{"formula": "ZnNi(CN)4", "sg": "P42/mcm", "xc": "DFT-r2SCAN", "density [g/cm³]": 2.13, "energy above competing phases [meV/atom]": 239, "cohesive energy [eV/atom]": 5.41}
{"formula": "Ga1 Mg1 Pd1", "sg": "Pnma, no. 62", "xc": "DFT-r2SCAN", "volume [Å³ per atom]": 16}
{"formula": "O6 Rb2 U1 Zr1", "sg": "P4mm, no. 99", "xc": "DFT-r2SCAN", "electronic permittivity": 4.74, "lowest optical vibration at Γ [cm⁻¹]": 103, "highest vibration at Γ, with the longitudinal shift [cm⁻¹]": 766, "lowest polar vibration [cm⁻¹]": 103, "static birefringence": 0.070}
{"formula": "GeSb2O6", "sg": "P312", "xc": "r2SCAN+rVV10", "density [g/cm³]": 6.21, "cohesive energy [eV/atom]": 4.55}
{"formula": "Y3GaN", "sg": "Pm-3m", "xc": "DFT-r2SCAN", "density [g/cm³]": 5.48, "energy above competing phases [meV/atom]": -15, "cohesive energy [eV/atom]": 5.12, "states at Fermi level [per eV per atom]": 0.37}
{"formula": "hafnium titanate (HfTiO₄)", "sg": "Pnc2, no. 30", "xc": "DFT-r2SCAN", "density [g/cm³]": 7.13, "energy above competing phases [meV/atom]": 26, "cohesive energy [eV/atom]": 7.27, "experiment": "HfTiO4 (Pbcn): density = 7.21 g/cm³"}
{"formula": "Bi3 La2 Te2 Y1", "sg": "I4/mmm, no. 139", "xc": "DFT-r2SCAN", "volume [Å³ per atom]": 33}
{"formula": "O6 Sn1 Sr1 Te1", "sg": "P312, no. 149", "xc": "a calculation of effective masses (r2SCAN on HSE06's structure, without spin-orbit coupling)", "mean hole mass [mₑ]": 6.76, "density-of-states mass of the electrons [mₑ]": 0.44, "electron mass in the lightest direction [mₑ]": 0.40, "electron mass in the heaviest direction [mₑ]": 0.57, "electrons' distance to the next band at their edge [eV]": 3.18, "density-of-states mass of the holes [mₑ]": 10.02}
{"formula": "Co1 Cu4 Li3 O8", "sg": "C2/m, no. 12", "xc": "DFT-r2SCAN", "root-mean-square Fermi velocity [10⁵ m/s]": 2.58}
{"formula": "lanthanum sesquicarbide (La₂C₃)", "sg": "C2/m, no. 12", "xc": "r2SCAN+rVV10", "volume [Å³ per atom]": 19, "experiment": "La2C3 (I-43d): volume = 17.14 Å³/atom (diffraction)"}
{"formula": "Ga2 Te5 Zn2", "sg": "Imm2, no. 44", "case": "temperature: 300, grain: 50", "xc": "Boltzmann equation in PET-MAD (on a structure that the potential relaxed and DFT didn't)", "free path beyond which half of the heat is carried at 300 K by the Boltzmann equation in a learned potential [nm]": 74.3, "mean lattice thermal conductivity in grains of 50 nm at 300 K by the Boltzmann equation in a learned potential [W/(m K)]": 2.3}
{"formula": "Au2 Ga3 Li3", "sg": "P4̄m2, no. 115", "case": "wavelength: 633, thickness: 10", "xc": "PBEsol, for the best-conducting or the mean polarisation", "energy of the lowest plasmon for the best-conducting or the mean polarisation [eV]": 13.45}
{"formula": "Be1 Cu2 S4 Si1", "sg": "I4̄2m, no. 121", "xc": "an optimally tuned hybrid with spin-orbit coupling", "calculated band gap [eV]": 3.0}
{"formula": "Rb2 Sn1 Zn1", "sg": "Cmcm, no. 63", "xc": "DFT-HSE06", "formation energy [eV per atom]": -0.2}
{"formula": "MgCoSb", "sg": "F-43m", "xc": "DFT-r2SCAN", "net magnetic moment [μB per atom]": 0.0}
{"formula": "As1 Ca4 Cl5", "sg": "P3̄m1, no. 164", "xc": "DFT-r2SCAN", "net magnetic moment [μB per atom]": 0.0}